{"compound": "AlSiNSeF2", "space_group": "Cc", "method": "r2SCAN+rVV10", "V/N [Å3/atom]": 14.7}
{"compound": "BaHfAl", "space_group": "Pmmn", "method": "r2SCAN", "V/N [Å3/atom]": 33.4}
{"compound": "InTaF3", "space_group": "Cmm2", "method": "r2SCAN", "V/N [Å3/atom]": 18.8}
{"compound": "TaCo3", "space_group": "Pmma", "system": "ISPIN = 1", "method": "r2SCAN", "V/N [Å3/atom]": 11.8, "experiment": "TaCo3 (Pm-3m): volume = 12.36 Å³/atom (diffraction)"}